Simulation summary

Within r2SCAN, Al1 Cr2 Mn3 [#123] is found to have an average volume per atom of 14.2 Å³/atom.

MgVCo2 [P4/mmm] was studied in r2SCAN, where its average volume per atom equals 13.0 Å³/atom.

Eu1 Ge2 Hf1 O7 [#5] was studied in r2SCAN, where its average volume per atom equals 13.8 Å³/atom.

Ba6 Cl1 I3 Sb2 [#12] was studied in r2SCAN+rVV10, where its average volume per atom equals 41.6 Å³/atom.

TlSr(CO3)2 [C2/c] was studied in r2SCAN, where its average volume per atom equals 13.9 Å³/atom.

In1 Mg14 Zn1 [#123] was studied in r2SCAN, where its average volume per atom equals 21.9 Å³/atom.

Within r2SCAN, Au2 Cu1 Sn4 [#12] is found to have an average volume per atom of 22.5 Å³/atom.

Within r2SCAN, Al5 Ca4 In1 Sr1 [#187] is found to have an average volume per atom of 26.4 Å³/atom.

MnPd3Pt [Cmcm] was studied in r2SCAN, where its average volume per atom equals 15.1 Å³/atom.

Cu2 Ni4 Zn3 [#12] was studied in r2SCAN, where its average volume per atom equals 11.4 Å³/atom.

Hf1 Pt1 Sb1 [#62] was studied in r2SCAN, where its average volume per atom equals 20.4 Å³/atom.

Within r2SCAN+rVV10, C16H30Cl4N4O2U [P-1] is found to have an average volume per atom of 10.1 Å³/atom.

Within r2SCAN, Cu5Se2S2 [Cm] is found to have an average volume per atom of 16.9 Å³/atom.

Within r2SCAN, Pt1 Rh1 Sc1 Sn1 [#216] is found to have an average volume per atom of 17.0 Å³/atom.

Mn4 S8 Zn1 [#216] was studied in r2SCAN, where its average volume per atom equals 18.6 Å³/atom.

Cr1 Mn2 S1 Se3 [#8] was studied in r2SCAN, where its average volume per atom equals 19.8 Å³/atom.

Ac1 Ce2 Cs3 Se6 [#12] was studied in r2SCAN+rVV10, where its average volume per atom equals 36.0 Å³/atom.

Ag1 Al2 Au2 Sr1 [#164] was studied in r2SCAN, where its average volume per atom equals 21.2 Å³/atom.

Br2 Co1 F1 K1 [#11] was studied in r2SCAN+U+rVV10, where its average volume per atom equals 23.2 Å³/atom.

Bi3 In3 Y10 [#189] was studied in r2SCAN, where its average volume per atom equals 29.3 Å³/atom.

Within r2SCAN, Ag2 Ba6 Ir1 Pt1 [#146] is found to have an average volume per atom of 41.9 Å³/atom.

Within r2SCAN+rVV10, Cs1 Hg1 Sm1 Te3 [#63] is found to have an average volume per atom of 37.3 Å³/atom.

When K2Fe(SO4)2·6H2O (P21/c) is measured, the volume is 10.72 Å³/atom (298 K, diffraction). Tutton's salt K₂Fe(SO₄)₂·6H₂O was studied in r2SCAN+U, where its average volume per atom equals 10.6 Å³/atom.

Within r2SCAN+rVV10, Np1 S6 Sr2 Zr1 [#14] is found to have an average volume per atom of 24.7 Å³/atom.